joséite-B (Bi<sub>4</sub>Te<sub>2</sub>S); r2SCAN+D3(BJ); lattice constant a 4.342 Å; lattice constant c 42.07 Å; density 8.145 g/cm³; mean distance to the nearest neighbour 3.025 Å; mean distance from Te to its 3 nearest neighbours 3.049 Å [lab value: a = 4.33, c = 40.75 Å (X-ray diffraction), density 8.3 g/cm³ (joseite B, natural mineral)]
orthorhombic Ag<sub>2</sub>SiSSe<sub>2</sub> in Cmc2<sub>1</sub>; HSE; lattice constant a 12.28 Å; lattice constant b 7.228 Å; lattice constant c 6.397 Å; density 5.073 g/cm³; mean distance to the nearest neighbour 2.343 Å; mean distance from S to its 4 nearest neighbours 2.420 Å
tetragonal ordered TiCoNiGa<sub>0.5</sub>Al<sub>0.5</sub> in P-4m2; GGA-PBEsol; lattice constant a 4.088 Å; lattice constant c 5.792 Å; density 7.338 g/cm³; mean distance to the nearest neighbour 2.502 Å; mean distance from Co to its 8 nearest neighbours 2.505 Å
tetragonal ordered Hf<sub>0.5</sub>Ti<sub>0.5</sub>In<sub>0.5</sub>Al<sub>0.5</sub> in P4mm; r²SCAN; lattice constant a 2.973 Å; lattice constant c 8.481 Å; density 8.153 g/cm³; mean distance to the nearest neighbour 2.881 Å; mean distance from Al to its 12 nearest neighbours 2.904 Å